At the GGA-PBE level, InSn (space group Pm$\bar{3}$m) shows a ΔE$_{f}$ of 0.05 eV/atom.
According to r²SCAN, SrCaSn$_{2}$O$_{6}$ (space group Fm$\bar{3}$m) (remark: doubtful: it includes the strain energy of another functional's geometry) has a ΔE$_{f}$ of -2.42 eV/atom.
According to r²SCAN, HfZrV$_{2}$Si$_{4}$ (space group Pmm2) has a lattice constant a of 3.550 Å, a b-axis lattice constant of 7.322 Å, a unit-cell parameter c of 4.810 Å, a theoretical density of 6.428 g cm⁻³ and an average nearest-neighbor distance of 2.531 Å.
According to PET-OMat-S (machine-learned potential), Ruddlesden-Popper distrontium titanate (+2% uniaxial strain along [100]) has a cell volume per atom of 14.1 Å³/atom. As measured, unstrained Sr2TiO4 (I4/mmm) has a volume of 13.58 Å³/atom (diffraction).
At the HSE06@PBE level, Y$_{2}$GeSnO$_{7}$ (space group Cm) (-2.25% biaxial strain in the (010) plane) shows a calculated bandgap energy of 5.11 eV.
According to GGA-PBEsol, ordered HgS$_{0.6}$Se$_{0.4}$ (space group I$\bar{4}$m2) has a cell volume per atom of 26.7 Å³/atom.
According to GGA-PBEsol, CoPd (space group Pm-3m) has a lattice constant a of 2.954 Å, a theoretical density of 10.65 g cm⁻³ and an average nearest-neighbor distance of 2.558 Å.
At the GGA-PBEsol level, HfZrTiO$_{6}$ (space group P3m1) (remark: doubtful: it includes the strain energy of another functional's geometry) shows a ΔE$_{f}$ of -3.27 eV/atom.
At the r²SCAN level, Ga$_{3}$N$_{2}$P (space group P3m1) (-1.2% biaxial strain in the (0001) plane) shows an ε$_{⊥}$ (normal to the (0001) plane) of 0.539 %.
According to mBJ, ZnGeTi$_{2}$O$_{6}$ (space group R3) (-3% biaxial strain in the (0001) plane) has a harmonic mean of the directional hole effective masses of 1.925 mₑ.
According to GGA-PBEsol, InGa$_{3}$Al$_{4}$N$_{8}$ (space group Cm) has a cell volume per atom of 11.4 Å³/atom.
At the DFT-LDA level, GaAlAsSb (space group P3m1) (+2% biaxial strain in the (0001) plane) shows a cell volume per atom of 25.7 Å³/atom.